Calculated properties

ZrTaSi2 [Pmm2], at 2.5 GPa
functional: DFT-r2SCAN
volume: 16.5 Å³/atom

stolzite (lead tungstate)
functional: DFT-r2SCAN
volume: 15.1 Å³/atom
observed: volume 14.81 Å³/atom (290 K, diffraction)

aluminum arsenide
functional: DFT-PBE
volume: 23.5 Å³/atom
observed: volume 22.67 Å³/atom (diffraction)

ordered MnGa0.5Al0.5 [Pmmm, #47], non-spin-polarized
functional: DFT-PBE
density of states within about 0.4 eV of the Fermi level: 1.797 states/eV per atom
energy relative to the ferromagnetic start: 464.7 meV per Mn atom

Sn5ZnO6, 2D sheet
functional: PBE0@PBE
remark: doubtful
electron affinity: 1.93 eV

PtTaS4 [C2/m, #12], lattice fixed to that of TaPtSe4
functional: PBE+D3(BJ)
density of states within about 0.2 eV of the Fermi level: 0.546 states/eV per atom

ordered AuGaS0.5Se1.5 [P3m1, #156], lattice fixed to that of In2Ga2SSe3
functional: PBE+D3(BJ)
mean distance to the nearest neighbour: 2.451 Å
mean distance from the Au site to its 4 nearest neighbours: 2.424 Å

CuFe11O16 [C2, #5]
functional: DFT-r2SCAN
magnetic moment: 0.15 μB/atom

Re2Cr3B [P4132, #213]
functional: DFT-PBE
formation energy: 0.07 eV/atom

Fe2Co4InAl [R-3m], +3.6% biaxial strain in the (0001) plane, other dimensions held
functional: DFT-PBE
calculated band gap: 0.00 eV

HfGeSi2O8 [I-4m2, #119]
functional: DFT (LDA)
hole mass (harmonic mean over directions): 2.004 m_e

Sn3MgO4 [P4mm, #99], at 4 GPa
functional: MACE-MPA-0+D3(BJ) (machine-learned potential)
volume: 15.7 Å³/atom

Ga3Ag3Ca2 [Pm, #6], -1.5% (010) biaxial strain
functional: DFT-PBE
lattice constant a: 5.849 Å
lattice constant b: 4.534 Å
lattice constant c: 6.999 Å
density: 6.029 g/cm³
mean distance to the nearest neighbour: 2.853 Å
shortest distance from Ca to its first shell of neighbours: 3.109 Å

H4Pb2CuO4Cl2 [P4mm], +1% biaxial strain in the (001) plane
functional: CHGNet 0.3.0 (machine-learned potential)
energy relative to the unstrained cell: 0.568 meV/atom
mean in-plane stress, positive in tension: 0.540 GPa

ordered HfSn0.5Ge0.5O4 [P2, #3]
functional: revTPSS
calculated band gap: 3.44 eV

A15 vanadium-gallium [Pm-3n, #223], shear strain of +5.4% between the [001] and [110] directions
functional: DFT-PBE
magnetic moment: 0.00 μB/atom

HfMoCN [P3m1]
functional: DFT-PBE
density of states within about 0.2 eV of the Fermi level: 0.374 states/eV per atom
mean Fermi velocity: 3.467 10⁵ m/s
Drude plasma energy (mean over directions): 3.451 eV
Drude plasma energy (in the basal plane): 4.146 eV
Drude plasma energy (along c): 1.157 eV
resistivity times mean free path, ρλ (mean over directions): 16.38 10⁻¹⁶ Ω m²

TiLa2CaO6 [P21/c, #14], +1.5% uniaxial deformation along [010], cell otherwise fixed
functional: DFT (LDA)
electron effective mass: 1.54 m_e

ordered Cd0.5Zn0.5S [P3m1, #156]
functional: DFT-r2SCAN
volume: 22.3 Å³/atom

KO3Cl [Pnma, #62], shear strain of +2.25% between the [001] and [100] directions
functional: HSE06@PBE
remark: doubtful: the step to a band edge, which was taken from another method's bands, may not hold here
calculated band gap: 7.41 eV
observed: unstrained KO3Cl (P21/m): band gap 8.0 eV (reflection and photoemission yield spectra)

LiTi3S6 [P-3m1], +3% biaxial strain in the (0001) plane
functional: GFN1-xTB (tight binding)
remark: doubtful: it relaxed to a cell whose proportions differ from the given one's by over 8%
calculated band gap: 0.00 eV

ordered Sn0.5Ge0.5S0.25Se0.75 [Pm, #6], +2.4% (001) biaxial strain, out-of-plane dimension fixed
functional: rev-vdW-DF2
electron effective mass: 0.28 m_e

Be3HgS2Se2 [Pmm2, #25], -1% (010) biaxial strain
functional: DFT-r2SCAN
volume: 18.1 Å³/atom

GdYbAl2O6 [P-3m1], at 10 GPa
functional: DFT-PBEsol
remark: 4f moments left out
hole mass (harmonic mean over directions): 1.245 m_e
largest spin moment on one atom: 6.761 μB

BiHfSrKO6 [F-43m, #216], +0.75% (111) biaxial strain
functional: DFT-PBE
lattice constant a: 8.376 Å
density: 6.899 g/cm³
mean distance to the nearest neighbour: 2.247 Å
shortest distance from Sr to its first shell of neighbours: 2.905 Å
longest distance from Sr to its first shell of neighbours: 2.992 Å
strain normal to the (111) plane: -0.560 %

NaGdGa6 [P4/mmm], -4.5% biaxial strain in the (110) plane
functional: DFT-PBE
strain normal to the (110) plane: 3.872 %

Ca2IrNiO6 [P21/c]
functional: PBE+U
volume: 11.7 Å³/atom

ordered Ge0.2Si0.8 [R3m, #160], +3% [0001] uniaxial strain
functional: DFT (LDA)
hole mass (harmonic mean over directions): 0.189 m_e

HgCd2BeTe4 [Pm, #6], +1.5% (010) biaxial strain
functional: DFT-PBE
calculated band gap: 0.42 eV

hcp silver [P63/mmc, #194], +1.5% (11-20) biaxial strain, out-of-plane dimension fixed
functional: EAM (force field)
energy relative to the unstrained cell: 5.363 meV/atom
mean in-plane stress, positive in tension: 3.218 GPa

MoNbSe4 [Cm, #8], -0.75% [100] uniaxial strain
functional: GFN1-xTB (tight binding)
density of states within about 0.2 eV of the Fermi level: 0.726 states/eV per atom
energy relative to the unstrained cell: 0.494 meV/atom
uniaxial stress, positive in tension: -0.868 GPa

β-Sn [I41/amd]
functional: DFT-PBEsol
volume: 26.8 Å³/atom
observed: volume 27.05 Å³/atom (diffraction)